Calculated properties

B2Ni4PdPt (space group Amm2) by PBEsol => volume 10.2 Å³ per atom
Cd3HgSe4 (space group Pm-3m) by PBEsol => volume 22.4 Å³ per atom
cubic BaFeO3, -1.2% uniaxial strain parallel to [111] by PET-OMat-S (machine-learned potential) => volume 13.0 Å³ per atom [observed: unstrained BaFeO3 (R3m): volume = 13.08 Å³/atom (293 K, diffraction)]
CoFeMn2 (space group Amm2), biaxially strained by +1% in the (001) plane by PET-MAD-S 1.6 (machine-learned potential) => volume 10.3 Å³ per atom
Ba2BiCu4Sn3 (space group P-4m2) by HSE06 => volume 24.4 Å³ per atom
Au4PtSr (space group P-6m2) by SevenNet-l3i5 (machine-learned potential) => volume 21.4 Å³ per atom
Co4FeGa2Mn (space group R3m), R3m site ordering, fraction of unlike pairs = 75% by PBEsol => volume 11.2 Å³ per atom
IrRb4S4 (space group C2/m) by HSE06 (remark: not the ground state) => volume 32.7 Å³ per atom